formula, space group, experiment, method, volume per atom [Å^3/atom]
RbNb3O4F2, C2, -, r2SCAN, 16.1
trigonal MgBe2As2, "P-3m1, No. 164", -, r2SCAN+rVV10, 15.8
hexagonal MnNiSi, "P-62m, No. 189", -, PBE, 12.1
rhombohedral Na2AuH3, "R-3m, No. 166", -, r2SCAN, 14.1
RbNaZrF6, F-43m, -, r2SCAN0, 17.5
orthorhombic CuSiO2F2, "Imma, No. 74", -, r2SCAN+rVV10, 12.1
rhombohedral Al3RhO6, "R-3, No. 148", -, r2SCAN, 9.0
tetragonal Mn2Rh4AlSi, "I4_1/amd, No. 141", -, r2SCAN, 13.3
monoclinic FeSbS, "P2_1/c, No. 14", volume 16.63 Å³/atom (diffraction), PBEsol, 16.0
alpha-sodium antimony disulfide, -, NaSbS2 (P-1): volume 23.95 Å³/atom (diffraction), r2SCAN+rVV10, 23.6
tetragonal CaLa2Pt2, "P4/mbm, No. 127", -, PBE, 26.8
monoclinic Li4NiWO6, "C2, No. 5", -, PBE, 9.0
RbHg2TiF6, P312, -, r2SCAN+U, 19.4
orthorhombic FeTeI, "Pmmn, No. 59", -, r2SCAN+rVV10, 29.7
monoclinic NaLiTiO3, "C2/c, No. 15", -, r2SCAN, 11.3
monoclinic CoMoCl6, "C2, No. 5", -, r2SCAN+U, 25.7
ZnMn2Se4, Fd-3m, -, r2SCAN, 21.6
CuSc2TiO6, P21/c, -, r2SCAN+U, 10.3
tetragonal CaYMn4Ge4, "P4/mmm, No. 123", -, r2SCAN, 18.5
orthorhombic CsAuHg, "Cmcm, No. 63", -, PBE, 40.5
orthorhombic LiCrO4, "Cmcm, No. 63", -, r2SCAN, 12.6
cubic LaIrSi, "P2_13, No. 198", volume 21.47 Å³/atom (diffraction), r2SCAN, 22.0
Tl2CN2, P-1, -, r2SCAN+rVV10, 19.6
orthorhombic barium monosilicide, "Cmcm, No. 63", volume 30.97 Å³/atom (diffraction), r2SCAN, 31.6
tetragonal Cs3AgNiO3, "I4mm, No. 107", -, r2SCAN, 26.4
hexagonal HfRh6B3, "P6_3mc, No. 186", -, r2SCAN, 12.2
K2NiH4, I4/mmm, -, r2SCAN, 17.2
monoclinic SrBeScF7, "P2_1/m, No. 11", -, r2SCAN, 16.1
hexagonal Ca3Sn5, "P-62m, No. 189", -, r2SCAN, 29.1
rhombohedral NaCrF6, "R-3, No. 148", -, r2SCAN, 13.7
NaBO2, Fd-3m, NaBO2 (R-3c): volume 11.08 Å³/atom (diffraction), PBE, 9.8
trigonal SrCu2S2, "P-3m1, No. 164", -, HSE06, 18.9